Computed values

compound  space group  case  method  remark  result  observed
BaRhSiO₆  No. 149  -  SevenNet-l3i5 (machine-learned potential)  -  average volume per atom 14.1 Å3/atom  -
Mg₂LaPt₂  No. 139  -  PET-OMat-S (machine-learned potential)  -  average volume per atom 21.5 Å3/atom  -
W₃Ta₂C₅  No. 187  -  r2SCAN  -  room-temperature resistivity 31.6 μΩ cm  -
CaYIr4  F-43m  -  PET-OMAD-S (machine-learned potential)  -  ΔE_f -0.61 eV/atom  -
Ni₈N  No. 225  -  PBEsol+DMFT  -  maximum dynamically screened moment of a d shell in the paramagnetic state 0.581 μ_B; maximum equal-time d-shell moment 1.061 μ_B; quasiparticle mass renormalization 2.440  -
Al4SiC4  P63mc  +3% uniaxial strain along [1-100]  r2SCAN  -  average volume per atom 11.4 Å3/atom  unstrained Al4SiC4 (P63mc): volume = 11.20 Å³/atom (298 K, diffraction)
ordered Hg₀.₅Zn₀.₅S₀.₂₅Te₀.₇₅  No. 6  -  HSE06  -  ΔE_f -0.42 eV/atom  -
CaPbSn₂Te₄  No. 10  -  rev-vdW-DF2  -  average volume per atom 34.2 Å3/atom  -
Cu₃Al  No. 194  -  vdW-DF3-opt2  doubtful: it includes the strain energy of another functional's geometry  ΔE_f -0.19 eV/atom  Cu3Al (phase not stated): formation enthalpy = -16.8 kcal/mol (298 K)
InGaAl2Sb2As2  Cm  +3.6% uniaxial strain along [010], other dimensions held  PBEsol  -  lowest zone-center optical phonon frequency (negative if imaginary) 39.46 cm⁻¹  -
SrZnCu₂As₂  No. 164  -  PET-OMat-S (machine-learned potential)  without LO-TO splitting  highest optical phonon frequency at Γ 170 cm⁻¹  -
Pt₂FePd₅  No. 139  -  HSE06  doubtful: the run may have ended in a false, metastable or unconverged electronic or spin state  ΔH_mix relative to PtPd₃ (Pm-3m) and PtFe₃ (Pm-3m) -175.8 meV atom⁻¹  -
Tl₂HfCl₂Br₄  No. 12  -  PBEsol  -  average volume per atom 29.9 Å3/atom  -
AlBN₂  No. 115  +1.5% biaxial strain in (110), no Poisson relaxation  PBEsol  -  energy relative to the unstrained structure 6.701 meV atom⁻¹; direction-averaged in-plane stress σ_ip (positive for tension) 8.933 GPa  -
NaAlPH  No. 186  -  MN15-L  -  calculated minimum direct band gap 3.303 eV  -
TiMo₅AlAg  No. 25  -  r2SCAN  -  average volume per atom 15.6 Å3/atom  -
ordered Mg₀.₂Zn₀.₈S₀.₂Te₀.₈  No. 82  -  PBEsol  -  C13 41.52 GPa; C33 70.56 GPa; C44 29.20 GPa; Poisson's ratio (Voigt–Reuss–Hill average) 0.312; polycrystalline longitudinal elastic wave velocity v_l 3.954 km/s; isotropic aggregate V_S 2.066 km/s  -
TaMoAs2  Imm2  -1% biaxial strain in the (100) plane  PET-OMAD-S (machine-learned potential)  -  energy relative to the unstrained structure 2.190 meV atom⁻¹; direction-averaged in-plane stress σ_ip (positive for tension) -2.259 GPa  -
Ta₅Cr  No. 164  -  SevenNet-0 (machine-learned potential)  without LO-TO splitting  highest optical phonon frequency at Γ 139 cm⁻¹  -
D022 hafnium trialuminide  -  -  optB88-vdW  -  density of states within about 0.2 eV of the Fermi energy 0.322 states/eV per atom; average Fermi velocity 6.499 10⁵ m/s  -
ordered AlP₀.₈₇₅As₀.₁₂₅  No. 216  -  AM05  doubtful: it includes the strain energy of another functional's geometry  ΔE_f -0.51 eV/atom  -
Ti₄GaC₂S  No. 187  -  PBEsol  -  room-temperature resistivity 18.9 μΩ cm  -
LaIr₂Al₂B  No. 123  -  vdW-DF  -  ΔE_f -0.72 eV/atom  -
KBrI₂  No. 194  -  r2SCAN  -  effective mass of electrons 0.68 m₀  -
orthorhombic osmium diboride  No. 59  +1% equibiaxial strain in (001)  r2SCAN  -  density of states within about 0.2 eV of the Fermi energy 0.187 states/eV per atom; polarization-averaged intraband plasma energy 4.516 eV; ρ_0λ averaged over transport directions 16.22 10⁻¹⁶ Ω m²; energy relative to the unstrained structure 3.839 meV atom⁻¹; direction-averaged in-plane stress σ_ip (positive for tension) 6.540 GPa  -
SnHgSeTe  No. 187  -  r2SCAN  -  density of states within about 0.2 eV of the Fermi energy 0.159 states/eV per atom  -
Ta₃HfW₂  No. 123  -  PET-OMat-S (machine-learned potential)  without LO-TO splitting  highest optical phonon frequency at Γ 170 cm⁻¹  -
ordered CdS₀.₂₅Se₀.₅Te₀.₂₅  No. 115  -  Stillinger-Weber (force field)  -  average volume per atom 28.4 Å3/atom  -
Rb₂PdTeSe  No. 44  -  r2SCAN  -  ρ 4.923 g/cm^3; avg. NN distance r_NN 2.962 Å; a 3.926 Å; length of lattice vector b 10.50 Å; lattice parameter c 7.921 Å; mean Te-site bond distance (CN = 2) 2.638 Å  -
CrRh  No. 51  at a pressure of 4 GPa  r2SCAN+rVV10  -  calculated bandgap energy 0.00 eV  -
TaMn₄Pt  No. 216  -  PBEsol  -  shear modulus (VRH average) 114.8 GPa; Young's modulus E in the Hill approximation 304.4 GPa; C11 440.0 GPa; C12 215.9 GPa; C44 116.7 GPa; Poisson's ratio (Voigt–Reuss–Hill average) 0.326  -
Sc3Au2Zn3  P-62m  -  LDA  -  calculated bandgap energy 0.00 eV  -